Simulation summary

When BC8 Si (+1% biaxial strain in the (001) plane) is calculated with PET-OMAD-S (machine-learned potential), the energy relative to the unstrained cell is 1.919 meV/atom and the mean in-plane stress, positive in tension is 1.654 GPa.
When B2 RuAl (Pm-3m) (+1.6% uniaxial strain along [001], other dimensions held) is calculated with PBE, the lowest optical phonon at the zone centre (negative if imaginary) is 297.3 cm⁻¹.
When Ga4AlP5 (No. 8) (+2% biaxial strain in the (001) plane) is calculated with SevenNet-0 (machine-learned potential), the energy relative to the unstrained cell is 5.608 meV/atom and the mean in-plane stress, positive in tension is 2.209 GPa.
When LiMgZnMn3O8 (No. 160) (-2.25% biaxial strain in the (0001) plane, other dimensions held) is calculated with PBEsol, the theoretical band gap is 0.00 eV.
When Zr2NbWC4 (No. 12) (+2.4% uniaxial strain along [100], other dimensions held) is calculated with PBEsol, the density of states within about 0.2 eV of the Fermi level is 0.315 states/eV per atom, the energy relative to the unstrained cell is 10.48 meV/atom and the uniaxial stress, positive in tension is 12.19 GPa.
When Cd3In (No. 166) is calculated with LAK, the volume is 25.4 Å³/atom.
We ran PBE on a two-dimensional (2D) nanosheet of MoS2 (+2.4% biaxial strain in its plane) and found that its electron affinity is 4.65 eV.
When gamma-Ge3N4 is calculated with PBE0@PBE, the theoretical smallest direct gap is 3.863 eV.
When ScAl3N4 (No. 156) is calculated with PBEsol, the hole mass (harmonic mean over directions) is 1.334 m_e.
When PtPdSi2 (P21/m) is calculated with PBE, the lattice constant a is 5.617 Å, the lattice constant b is 3.586 Å, the lattice constant c is 6.046 Å, the density is 9.754 g/cm³, the mean distance to the nearest neighbour is 2.445 Å and the β of the conventional cell is 90.15 °.
When Au4Zn (No. 166) (+2.4% biaxial strain in the (0001) plane) is calculated with PBE, the mean in-plane stress, positive in tension is 1.877 GPa.
When TaCoAl2 (No. 119) is calculated with PBEsol, the energy of formation is -0.18 eV/atom.
We ran PBE on ScB2N3 (No. 8) (+1.5% biaxial strain in the (001) plane, other dimensions held) and found that its theoretical band gap is 0.62 eV.
When CaCu2O2 (No. 141) (+1% biaxial strain in the (001) plane) is calculated with PBE, the volume is 13.7 Å³/atom.
When SrScCu10 (No. 191) is calculated with SevenNet-0 (machine-learned potential), the energy of formation is -0.09 eV/atom.
We ran HSE03 on W6CdPbSe6 (No. 174) (remark: doubtful: the step to a band edge, which was taken from another method's bands, may not hold here) and found that its theoretical band gap is 0.00 eV.
When ScH2Cl (No. 191) is calculated with PBE, the density is 2.508 g/cm³, the mean distance to the nearest neighbour is 2.164 Å, the lattice constant a is 3.567 Å, the lattice constant c is 4.951 Å and the mean distance from the Sc site to its 6 nearest neighbours is 2.060 Å.
We ran PBEsol+D3(BJ) on CsCl-type LaZn (No. 221) and found that its density of states within about 0.2 eV of the Fermi level is 0.958 states/eV per atom and its mean Fermi velocity is 4.618 10⁵ m/s.
We ran r2SCAN on ZrW2 (No. 227) (+2.25% biaxial strain in the (001) plane, other dimensions held) and found that its density of states within about 0.2 eV of the Fermi level is 0.431 states/eV per atom, its energy relative to the unstrained cell is 27.73 meV/atom and its mean in-plane stress, positive in tension is 10.31 GPa.
We ran PBE on NaAsSeTe (No. 156) and found that its volume is 34.6 Å³/atom.
When SnNF (No. 216) is calculated with vdW-DF-C09, the bulk modulus is 140 GPa.
When a sheet of SnPt2Se3S3 is calculated with HSEsol, the theoretical smallest direct gap is 1.328 eV.
When ZrHfO4 (No. 4) is calculated with PBEsol, the mean electron mass is 1.33 m_e.
We ran PET-OMat-S (machine-learned potential) on Nb3AsP2 (No. 44) (+2% uniaxial strain along [100], other dimensions held) and found that its energy relative to the unstrained cell is 5.843 meV/atom and its uniaxial stress, positive in tension is 5.477 GPa.
When HfTi3Si4 (Pmmm) is calculated with PBEsol, the energy of formation is -0.58 eV/atom.
We ran rev-vdW-DF2 on BiMnS3 (No. 12) (+1.5% biaxial strain in the (010) plane) and found that its lattice constant a is 6.507 Å, its lattice constant b is 10.79 Å, its lattice constant c is 6.676 Å, its density is 5.427 g/cm³, its mean distance to the nearest neighbour is 2.406 Å and its shortest distance from Bi to its first shell of neighbours is 2.706 Å.
When ZrGeO4 (No. 31) (+1.5% biaxial strain in the (100) plane) is calculated with rigid-ion Morse (force field), the volume is 11.3 Å³/atom. Experimentally, unstrained ZrGeO4 (I41/a) has a volume of 10.41 Å³/atom (diffraction).
We ran rVV10 on 2H-WS2 (No. 194) (remark: without LO-TO splitting) and found that its top optical phonon is 418 cm-1. Measurements on WS2 (P63/mmc) find a highest zone-centre phonon of 438.3 cm⁻¹ (powder, 300 K, infrared reflectance).
We ran PBEsol on Cu2InAlO4 (No. 164) (on the lattice of Cu2GaAlO4) and found that its mean distance to the nearest neighbour is 1.835 Å and its mean distance from the In site to its 6 nearest neighbours is 2.074 Å.
We ran r2SCAN on cubic La2O3 (Ia-3) (+2.4% biaxial strain in the (111) plane) (remark: without LO-TO splitting) and found that its top optical phonon is 508 cm-1. Experiment gives unstrained La2O3 (P-3m1) a highest zone-centre phonon of 408 cm⁻¹ (single crystal, Raman spectroscopy).
When rorisite (CaFCl) is calculated with PBEsol (remark: without LO-TO splitting), the top optical phonon is 339 cm-1.
We ran PET-MAD-S 1.6 (machine-learned potential) on BaCaF4 (No. 166) (+2% biaxial strain in the (0001) plane) and found that its energy relative to the unstrained cell is 4.534 meV/atom and its mean in-plane stress, positive in tension is 2.137 GPa.